Calculated properties

r²SCAN predicts that Mg2Au4GaSn (R-3m) has a product of resistivity and electron mean free path along the least favourable axis of 13.9 ×10⁻¹⁶ Ω m².

r²SCAN gives Na3CeCr2Se6 (C2/m) a local magnetic moment on Ce of 0.98 Bohr magnetons and a local magnetic moment on Cr of 3.02 Bohr magnetons.

r²SCAN+rVV10 predicts that C6H6BiCl4N3 (P-1) has an E(VB) − E(VB−1) of 0.05 eV.

r²SCAN+rVV10 gives K2NpSbTe4 (P2/m) a valence-band separation E_v1 − E_v2 within the VBM spin channel of 0.07 eV.

r²SCAN+U gives Nb4VO12 (P1) an average net Bader charge per Nb atom of 2.89 e, an average net Bader charge per V atom of 2.19 e and an average net Bader charge per O atom of -1.14 e.

r²SCAN gives Ni7Si8 (P2/m) an average net Bader charge per Ni atom of -0.53 e and an average net Bader charge per Si atom of 0.46 e.

r²SCAN+rVV10 predicts that Ba2SrSnSe4 (P2/m) has an electron effective mass along the b axis of 0.43 m0, an electron effective mass along an axis tilted 4 degrees from [101] of 0.46 m0 and an electron effective mass along an axis tilted 5 degrees from [10−1] of 0.52 m0.

HSE predicts that Cs2PaNp2S6 (C2/m) has a calculated bandgap energy of 1.91 eV.

r²SCAN+rVV10 predicts that rock-salt rubidium bromide has a modulus of elasticity in shear of 7.5 GPa, an E of 19.3 GPa, a Poisson's ratio ν of 0.30, a calculated density of 3.42 g/cm³, a bulk modulus B of 15.8 GPa and an A_U of 3.9. Experiment gives RbBr (Fm-3m) a shear modulus of 6.5 GPa (polycrystal, 298 K), a Young's modulus of 16.71 GPa (NaCl structure, polycrystal, 298 K, Voigt-Reuss-Hill average of single-crystal constants, from single-crystal elastic constants), a Poisson's ratio of 0.298 (NaCl structure, polycrystal, 298 K, Voigt-Reuss-Hill average of single-crystal constants, from single-crystal elastic constants), a density of 3.36 g/cm³ and a bulk modulus of 13.8 GPa.

r²SCAN+U gives quadruple perovskite CaCu3Fe4O12 (Im-3) a real permittivity ε′ at 633 nm of 4.5 and an imaginary relative permittivity (2nk) at 633 nm of 6.6.

r²SCAN gives Y5RuIn4 (P4/mmm) an Y-4d N(E_F) per eV per Y atom of 0.48, a Ru-4d N(E_F) per eV per Ru atom of 0.56, an In-5s N(E_F) per eV per In atom of 0.040 and an In-5p N(E_F) per eV per In atom of 0.28.

r²SCAN predicts that Sr2ScRh4Sn3 (P-4m2) has an absorptive part of the interband relative permittivity at 0.5 eV of 62, an absorptive part of the interband relative permittivity at 0.75 eV of 37, an absorptive part of the interband relative permittivity at 1 eV of 27, an absorptive part of the interband relative permittivity at 1.25 eV of 26, an absorptive part of the interband relative permittivity at 1.5 eV of 20 and an absorptive part of the interband relative permittivity at 2 eV of 14.

r²SCAN gives Na2CdPdF6 (P21/c) an energy above hull (E_hull) of 66 meV atom⁻¹, a cohesive energy (E_coh) of 3.58 eV/atom and a calculated density of 4.39 g/cm³.

r²SCAN+rVV10 gives Ni5IrTe12 (C2/m) a Fermi-level DOS including spin-orbit effects of 0.45 per eV per atom.

HSE gives Ag2NiMnO4 (P2/m) a calculated bandgap energy of 1.44 eV.

r²SCAN shifted to the HSE06 gap predicts that Ca2(Se2O5)(SeO3) (P-1) has a n (λ = 589 nm, E at 35° to b) of 1.80, a real part of the refractive index at 589 nm with the electric field 28° off the a axis of 1.83 and a refractive index at 50° from [001] at a wavelength of 589 nm of 1.95.

r²SCAN predicts that ordered Mg0.25Zn0.75Rh (R-3m) has an absorptive part of the interband relative permittivity at 0.5 eV of 43, an absorptive part of the interband relative permittivity at 0.75 eV of 24, an absorptive part of the interband relative permittivity at 1 eV of 17, an absorptive part of the interband relative permittivity at 1.25 eV of 11, an absorptive part of the interband relative permittivity at 1.5 eV of 8.5 and an absorptive part of the interband relative permittivity at 2 eV of 9.6.

r²SCAN+U gives Ra2NiTaO6 (Fm-3m) a magnitude of m_s(Ni) with SOC of 1.56 Bohr magnetons and a net spin magnetic moment including spin–orbit interaction of 1.04 μB per formula unit.

r²SCAN predicts that Y2Rh3ZnGa4 (P-4m2) has an absorptive part of the interband relative permittivity at 3 eV of 9.4 and an absorptive part of the interband relative permittivity at 5 eV of 6.9.

r²SCAN predicts that FrOH·H2O (Amm2) has a volume of 13.4 Å^3/atom.

r²SCAN gives Mg2Rh3In5 (C2/c) an E_form of -0.37 eV/atom.

r²SCAN predicts that Co2ZnIn (Pmmm) has an average on-site plus induced spin moment μ_s per Co of 1.54 Bohr magnetons.

r²SCAN predicts that DyMn2Si2 (I4/mmm) has a minimum Mn–Si interatomic distance of 2.38 angstrom and a minimum Dy–Si interatomic distance of 3.00 angstrom.

r²SCAN+rVV10 predicts that La4InBiO (Cmcm) has an O-2p N(E_F) per eV per O atom of 0.054.

r²SCAN predicts that Sc3FeSi3 (C2/m) has an E_form of -0.76 eV/atom.

r²SCAN gives Ca3Ni4Al2 (C2/m) an intraband plasma frequency of 4.01 eV, a root-mean-square Fermi velocity of 4.52 ×10⁵ m/s, a ρ_0λ product of 15.0 ×10⁻¹⁶ Ω m², a lowest Drude plasma frequency of 2.29 eV, a plasma frequency along the direction where it is highest of 5.50 eV and a product of bulk resistivity and mean free path (ρ_0λ) along the optimal axis of 8.92 ×10⁻¹⁶ Ω m².

r²SCAN predicts that Pd2CuGa6 (P-3m1) has a modulus of elasticity in shear of 26.4 GPa, an E of 73.1 GPa, a Poisson's ratio ν of 0.38, a calculated density of 7.63 g/cm³, a bulk modulus B of 104 GPa and an A_U of 0.60.

r²SCAN+rVV10 predicts that Cs2NbAtBr5 (Fmm2) has an occupied Br 4p band center relative to the valence band maximum of -3.10 eV.

HSE gives Zn4InAs3 (R-3m) a calculated bandgap energy of 0.00 eV.

r²SCAN gives Fe2Rh6Pt (C2/m) a magnitude of m_s(Fe) with SOC of 3.34 Bohr magnetons.

r²SCAN shifted to the HSE06 gap predicts that SrMnS2 (P21/c) has a RI at 589 nm (along b) of 2.35, a refractive index at 29° from [001] at a wavelength of 589 nm of 2.40 and a real part of the refractive index at 589 nm with the electric field 13° off the a axis of 2.41.

r²SCAN gives ordered Hf0.5Zr0.5P (P-3m1) an E_form of -1.50 eV/atom.